Simulation summary

PBE run on cubic CsO₄Cl, (111) biaxial strain, ε = +3.6% (remark: without LO-TO splitting) finished: highest Γ-point phonon frequency = 1022 cm^-1
PET-OMat-S (machine-learned potential) run on Ni₆SiTe₂ [I4mm, No. 107] (remark: without LO-TO splitting) finished: highest Γ-point phonon frequency = 314 cm^-1
r2SCAN+D4 run on ordered InP₀.₅As₀.₅ [P-4m2, No. 115] (remark: without LO-TO splitting) finished: highest Γ-point phonon frequency = 302 cm^-1
MACE-MPA-0 (machine-learned potential) run on rhodium (Rh) [P6₃/mmc, No. 194] (remark: without LO-TO splitting) finished: highest Γ-point phonon frequency = 226 cm^-1
PBEsol run on zinc-blende manganese mononitride, (110) biaxial strain, ε = -1% (remark: without LO-TO splitting) finished: highest Γ-point phonon frequency = 547 cm^-1
PET-MAD-S 1.6+D3(BJ) (machine-learned potential) run on molybdenum sulfide selenide (MoSeS) [P-6m2, No. 187] (remark: without LO-TO splitting) finished: highest Γ-point phonon frequency = 433 cm^-1; vs experiment: MoSeS (Janus 2H-type monolayer, P3m1): highest zone-centre phonon 444 cm⁻¹ (monolayer, 10 K, Raman)
PET-OMat-S (machine-learned potential) run on ordered Ba₀.₅Sr₀.₅MnO₃ [Fm-3m, No. 225] (remark: not the ground state; without LO-TO splitting) finished: highest Γ-point phonon frequency = 516 cm^-1
PBEsol run on ordered Si₀.₃₇₅Ge₀.₆₂₅ [Pmm2, No. 25], (100) biaxial strain, ε∥ = +1.5%, ε⊥ = 0 (remark: without LO-TO splitting) finished: highest Γ-point phonon frequency = 440 cm^-1
PET-OMAD-S (machine-learned potential) run on W₃CrO₁₂ [R-3, No. 148] (remark: without LO-TO splitting) finished: highest Γ-point phonon frequency = 993 cm^-1
PET-OMat-S (machine-learned potential) run on ordered Sc₀.₅Al₀.₅N [P4/mmm, No. 123] (remark: without LO-TO splitting) finished: highest Γ-point phonon frequency = 630 cm^-1
PBEsol run on GeSi3 [R3m], +1.5% biaxial strain in the (0001) plane, other dimensions held (remark: without LO-TO splitting) finished: highest Γ-point phonon frequency = 473 cm^-1; vs experiment: Si0.75Ge0.25 (diamond-type random alloy, Fd-3m): highest zone-centre phonon 502 cm⁻¹ (film, 300 K, Raman scattering)
MACE-MPA-0+D3(BJ) (machine-learned potential) run on BaPbZr₂O₆ [Cm, No. 8] (remark: doubtful; without LO-TO splitting) finished: highest Γ-point phonon frequency = 722 cm^-1
revPBE+D3(BJ) run on gallium(II) sulfide (GaS), atomically thin sheet, uniaxially strained in-plane by -0.8%, normal to a shortest lattice vector (remark: without LO-TO splitting) finished: highest Γ-point phonon frequency = 373 cm^-1
PET-OMAD-S (machine-learned potential) run on cubic gallium phosphide (remark: without LO-TO splitting) finished: highest Γ-point phonon frequency = 348 cm^-1; vs experiment: highest zone-centre phonon 364.8 cm⁻¹ (far-infrared ellipsometry)
LDA run on heazlewoodite-type trinickel diselenide, (0001) biaxial strain, ε = -1% (remark: without LO-TO splitting) finished: highest Γ-point phonon frequency = 302 cm^-1
PBE run on zinc-blende CdTe [F-43m], -1.5% uniaxial strain along [111] (remark: without LO-TO splitting) finished: highest Γ-point phonon frequency = 133 cm^-1; vs experiment: unstrained CdTe (F-43m): highest zone-centre phonon 141 cm⁻¹ (Raman scattering)
PBE run on cubic titanium disulfide [Fd-3m, No. 227] (remark: without LO-TO splitting) finished: highest Γ-point phonon frequency = 368 cm^-1
PET-MAD-S 1.6 (machine-learned potential) run on InCuSn [I4/mmm, No. 139] (remark: without LO-TO splitting) finished: highest Γ-point phonon frequency = 149 cm^-1
PBE+D4 run on Li₂CuAs [Fm-3m, No. 225] (remark: without LO-TO splitting) finished: highest Γ-point phonon frequency = 405 cm^-1
SevenNet-0 (machine-learned potential) run on CuZn₃Sn₂ [Pmm2, No. 25] (remark: doubtful: it relaxed to a cell whose proportions differ from the given one's by over 8%; without LO-TO splitting) finished: highest Γ-point phonon frequency = 203 cm^-1
r2SCAN run on SrAu₂ [P6/mmm, No. 191], (0001) biaxial strain, ε = -1.5% (remark: without LO-TO splitting) finished: highest Γ-point phonon frequency = 134 cm^-1
PBE run on RuNiAl₂ [P4/mmm, No. 123], (001) biaxial strain, ε = +0.8% (remark: without LO-TO splitting) finished: highest Γ-point phonon frequency = 377 cm^-1
PBE run on V₃InN₄ [Pm-3m, No. 221] (remark: not the ground state; without LO-TO splitting) finished: highest Γ-point phonon frequency = 643 cm^-1
vdW-DF-cx run on CuPbO₂ [P4mm, No. 99] (remark: doubtful: it relaxed to a cell whose proportions differ from the given one's by over 8%; without LO-TO splitting) finished: highest Γ-point phonon frequency = 496 cm^-1
GFN1-xTB (tight binding) run on NbSSe, atomically thin sheet, under an in-plane biaxial strain of +2% (remark: without LO-TO splitting) finished: highest Γ-point phonon frequency = 308 cm^-1
PBEsol run on BiCu [P6₃/mmc, No. 194] (remark: without LO-TO splitting) finished: highest Γ-point phonon frequency = 220 cm^-1
GFN1-xTB (tight binding) run on 4H-copper [P6₃/mmc, No. 194] (remark: without LO-TO splitting) finished: highest Γ-point phonon frequency = 149 cm^-1
PBEsol run on Bi2OTeCl2 [P-4m2] (remark: without LO-TO splitting) finished: highest Γ-point phonon frequency = 205 cm^-1
MACE-MPA-0 (machine-learned potential) run on LiCrAsBr [P3m1, No. 156] (remark: without LO-TO splitting) finished: highest Γ-point phonon frequency = 265 cm^-1
PBEsol run on Ge3SSeTe [P3m1] (remark: without LO-TO splitting) finished: highest Γ-point phonon frequency = 227 cm^-1
PBEsol run on InSe [I4/mcm], on the lattice of InTe (remark: without LO-TO splitting) finished: highest Γ-point phonon frequency = 213 cm^-1; vs experiment: unstrained InSe (gamma (layered), R3m): highest zone-centre phonon 227 cm⁻¹ (Raman)
r2SCAN run on YScSi₂O₇ [C2, No. 5], (001) biaxial strain, ε = +2.4% (remark: without LO-TO splitting) finished: highest Γ-point phonon frequency = 1035 cm^-1